First-principles data

formula, symmetry, system, functional, remark, result, expt.
RbAsH6, Pmmm, at 2.5 GPa, r2SCAN+D3(BJ), -, theoretical bandgap 0.0 eV, -
Sr2Zr3O8, C2/m, at 12 GPa, r2SCAN, -, CBM effective mass 1.21 m_0, -
Mo₂TiCrN₄, "Imma, No. 74", -, r2SCAN, doubtful, DOS near EF (about ±0.4 eV) 0.456 states/eV per atom; spin polarisation near the Fermi level 3.00 %; maximum site-projected spin moment 2.763 μ_B, -
Sn₂Cr₃Te₈, "C2/m, No. 12", -, r2SCAN, -, total magnetic moment per atom 0.6 μB per atom, -
NiGeO₃, "R32, No. 155", R32 order with 88% unlike pairs, HSE06, not the ground state, ΔHf -1.6 eV/atom, -
orthorhombic Ba₂In₂O₅, -, "+2% uniaxial strain along [010], other dimensions held", SevenNet-0+D3(BJ) (machine-learned potential), -, elastic strain energy 3.031 meV/atom; uniaxial stress (tension positive) 2.745 GPa, -
RbLiH₂Br₂Cl₂, "C2, No. 5", -1.2% uniaxial strain along [010], HSEsol, -, theoretical bandgap 5.5 eV, -
CrTi₃C₂N₂, "P3m1, No. 156", on the lattice of CrMo3C2N2, MACE-MPA-0 (machine-learned potential), -, VRH shear modulus G 118.8 GPa; modulus of elasticity (Hill average) 312.4 GPa; elastic stiffness constant C11 477.6 GPa; elastic stiffness constant C12 167.8 GPa; elastic stiffness constant C13 185.2 GPa; elastic stiffness constant C33 509.5 GPa, -
CdHgZn₂Te₄, "Pm, No. 6", +1.2% biaxial strain in the (001) plane, PBEsol, doubtful: the gap is so narrow that the bands may be inverted, hole effective mass mh* harmonically averaged over directions 0.084 m_0, -
CaPb2, R-3m, -, r2SCAN, -, DOS near EF (about ±0.2 eV) 0.169 states/eV per atom; average vF 4.659 10⁵ m/s, -
Hf₂Co₂Cu, "P4/mbm, No. 127", -, PET-OMat-S (machine-learned potential), -, min. optical phonon freq. at Γ (imag. as negative) 52.85 cm^-1, -
Pb₇STe₆, "C2/m, No. 12", +1% biaxial strain in the (001) plane, HSE06, -, theoretical minimum direct energy gap 1.097 eV, -
HfPd, P4/nmm, +3% biaxial strain in the (110) plane, HSE06, -, theoretical bandgap 0.0 eV, -
TiV₂MoO₆, "R3, No. 146", -, PBEsol, -, ΔHf -2.4 eV/atom, -
Cd4BeSTe4, R3m, -, r2SCAN, -, crystal density 5.429 g/cm3; mean nearest-neighbour (NN) spacing 2.634 Å; unit-cell edge length a 4.407 Å; c-axis lattice parameter 54.62 Å; avg. NN distance at the Be site (4 neighbors) 2.585 Å, -
C₂₀H₁₄N₂O₈, "P-1, No. 2", at 8 GPa, SevenNet-l3i5+D3(BJ) (machine-learned potential), -, mean atomic volume 7 A^3/atom, "C20H14N2O8 (P-1) at ambient pressure: volume = 9.84 Å³/atom (296 K, diffraction)"
TiRuRhIn, F-43m, -, r2SCAN, -, mean atomic volume 15 A^3/atom, -
Cs₂YScSe₄, "P-3m1, No. 164", -, HSE06, -, unit-cell edge length a 4.146 Å; c-axis lattice parameter 16.55 Å; crystal density 4.822 g/cm3; mean nearest-neighbour (NN) spacing 3.009 Å; shortest Sc nearest-neighbour distance 2.783 Å; longest Sc–X distance (X = first-shell neighbor) 2.783 Å, -
SrHOCl, "P6₃mc, No. 186", -, DD-r2SCANH, -, theoretical minimum direct energy gap 8.431 eV, -
Cd₂SnS₃, "C2/m, No. 12", Immm order, HSE06, doubtful, theoretical bandgap 0.3 eV, -
Ti3V3MoCo, R-3, -, PBEsol, -, DOS near EF (about ±0.4 eV) 1.208 states/eV per atom; VRH shear modulus G 23.69 GPa; modulus of elasticity (Hill average) 67.98 GPa; elastic stiffness constant C11 207.3 GPa; elastic stiffness constant C12 162.8 GPa; elastic stiffness constant C13 166.2 GPa, -
FeIr₂Zn, "R-3m, No. 166", spins parallel, AM05, -, DOS near EF (about ±0.4 eV) 0.812 states/eV per atom; spin polarisation near the Fermi level 2.08 %; maximum site-projected spin moment 2.550 μ_B, -
AgTeS₂, "Pmn2₁, No. 31", -1% biaxial strain in the (010) plane, SCAN+rVV10, "doubtful: the average over energy may be far from the value at the Fermi level itself, and can even change the other way", DOS near EF (about ±0.2 eV) 0.186 states/eV per atom, -
In₅AlN₄P₂, "P3m1, No. 156", +2% uniaxial strain along [11-20], PBEsol, -, mean atomic volume 18 A^3/atom, -